Crystal, Symmetry, Case, Theory, Remark, Result, measured
TbY2AuZn2, P-3m1, -, GGA-PBEsol, -, lattice parameter a 4.999 Å; c-axis lattice parameter 6.115 Å; crystal density 8.337 g/cc; average nearest-neighbor distance 2.995 Å, -
Ti2Mo2Se5Te3, P3m1, -, rVV10, -, density of states within about 0.4 eV of the Fermi energy 0.432 states/eV per atom, -
BaMgAu, P-6m2, -, GGA-PBEsol, -, E_form -0.5 eV atom⁻¹, -
SrPdF6, R-3m, -, mBEEF, doubtful, electron effective mass 2.26 m₀, -
Ag2InGaSe4, I-42m, -, r²SCAN, without LO-TO splitting, highest Γ-point phonon frequency 249 cm^-1, -
Zn2SSe, P3m1, +2.25% uniaxial strain along [0001], r²SCAN, -, lattice parameter a 3.881 Å; c-axis lattice parameter 6.556 Å; crystal density 4.695 g/cc; average nearest-neighbor distance 2.379 Å; shortest S–neighbor distance in the first coordination shell 2.358 Å; longest S–neighbour distance in the first coordination sphere 2.371 Å, -
ScAlN2, P4/mmm, "+3.6% biaxial strain in the (001) plane, other dimensions held", WC, -, strain energy Es 38.02 meV per atom; mean biaxial stress (tension positive) 15.62 GPa, -
Mg3ZnO4, P-6m2, -, Hartree-Fock, -, calculated Eg^dir 12.96 eV, -
AgHg2I5, P1, -, r²SCAN, -, lattice parameter a 7.199 Å; unit cell dimension b 7.240 Å; c-axis lattice parameter 8.001 Å; crystal density 5.585 g/cc; average nearest-neighbor distance 2.743 Å; mean nearest-neighbour (NN) distance of mercury for a coordination number of 4 2.878 Å, -
Ag2CdSnSTe3, Cm, -, r²SCAN, -, E_form -0.3 eV atom⁻¹, -
In4PN2Sb, Pm, -, r2SCAN+SOC, -, calculated band gap Eg 0.0 eV, -
Li3AuSe2, R-3c, -, ωB97X, -, calculated Eg^dir 7.574 eV, -
RbNbS2, P-6m2, -, GGA-PBEsol, -, lowest Γ-point phonon frequency excluding acoustic modes (imaginary reported as negative) 86.36 cm^-1, -
LuB6, Pm-3m, -, r²SCAN, without LO-TO splitting, highest Γ-point phonon frequency 1390 cm^-1, -
CsRb3K2Tl2Te4, Pm, -, r²SCAN, -, calculated band gap Eg 1.7 eV, -
ZnPb4Se2Te3, I-4m2, -, r²SCAN, without LO-TO splitting, highest Γ-point phonon frequency 161 cm^-1, -
TiIr2Au, P4/mmm, -, PET-OMAD-S (machine-learned potential), -, "C44 171.0 GPa; Poisson's ratio νH in the Hill approximation 0.265; speed of sound (longitudinal, polycrystalline) 5.010 km/s; transverse wave speed cT in a polycrystalline solid 2.833 km/s; θD^el 383.1 K", -
BaSrS2O6, R-3, -, GGA-PBEsol, -, "C44 18.77 GPa; Poisson's ratio νH in the Hill approximation 0.367; speed of sound (longitudinal, polycrystalline) 4.192 km/s; transverse wave speed cT in a polycrystalline solid 1.921 km/s; θD^el 251.9 K", -
alpha-AgGaO2, R-3m, -3% uniaxial strain along [1-100], HSE, -, calculated Eg^dir 3.415 eV, unstrained AgGaO2 (Pna21): band gap = 2.2 eV (powder)
Ra2AsI, R-3m, -2% uniaxial strain along [11-20], GGA-PBEsol, doubtful, mean clamped-ion dielectric constant 6.366; static refractive index n(0) averaged over directions 2.523, -
Sr4SeTe3, Cmmm, -, PET-OMAD-S (machine-learned potential), -, "VRH shear modulus G 22.31 GPa; VRH Young's modulus 56.03 GPa; Poisson's ratio νH in the Hill approximation 0.256; speed of sound (longitudinal, polycrystalline) 3.723 km/s; transverse wave speed cT in a polycrystalline solid 2.133 km/s; θD^el 217.0 K", -
L12 NbRh3, -, -1.5% biaxial strain in the (110) plane, HSE12, -, calculated band gap Eg 0.0 eV, -
NaMgBN2, I-4m2, "-2.25% uniaxial strain along [001], other dimensions held", r²SCAN, -, static k value 5, -
MgCdZn2, Cmmm, -, BEEF-vdW, -, density of states within about 0.2 eV of the Fermi energy 0.372 states/eV per atom, -